{"compound": "TiIn3C3", "space_group": "P63/mmc", "system": "on the lattice of ScIn3C3", "method": "HSE06", "magnetization M [μ_B/atom]": 0.14}
{"compound": "monoclinic MgLa2FeO6", "space_group": "C2/m, #12", "system": "at 4 GPa", "method": "HSE06", "magnetization M [μ_B/atom]": 0.20}
{"compound": "rhombohedral ordered Mn3Si1.5Ge0.5", "space_group": "R3m, #160", "system": "at 6 GPa", "method": "SOGGA", "magnetization M [μ_B/atom]": 0.58}
{"compound": "trigonal Rh4NiCu5", "space_group": "P3m1, #156", "method": "HSE06", "magnetization M [μ_B/atom]": 0.18}
{"compound": "trigonal V3MnAl2C2", "space_group": "P3m1, #156", "method": "SCAN+rVV10", "magnetization M [μ_B/atom]": 0.34}
{"compound": "tetragonal Co4PtPd2Ni3", "space_group": "P4mm, #99", "system": "at 5 GPa", "method": "v2-sregTM", "magnetization M [μ_B/atom]": 1.00}
{"compound": "Co3Zn4", "space_group": "R-3m", "method": "AM05", "magnetization M [μ_B/atom]": 0.53}
{"compound": "orthorhombic Ca2FeCuO4", "space_group": "Cmmm, #65", "method": "PBEsol", "magnetization M [μ_B/atom]": 0.39}
{"compound": "tetragonal CeIrAl4Sn2", "space_group": "P4/mmm, #123", "method": "PBEsol", "magnetization M [μ_B/atom]": 0.12}
{"compound": "full-Heusler TiCo2Sn", "system": "+3% (110) biaxial strain", "method": "PBEsol", "magnetization M [μ_B/atom]": 0.50, "experiment": "unstrained TiCo2Sn (Fm-3m): saturation moment per atom = 0.49 μB"}
{"compound": "orthorhombic Ta5VCoSb", "space_group": "Pmm2, #25", "method": "rev-vdW-DF2", "magnetization M [μ_B/atom]": 0.19}
{"compound": "hexagonal VNiGe", "space_group": "P-62m, #189", "method": "PBEsol", "magnetization M [μ_B/atom]": 0.21}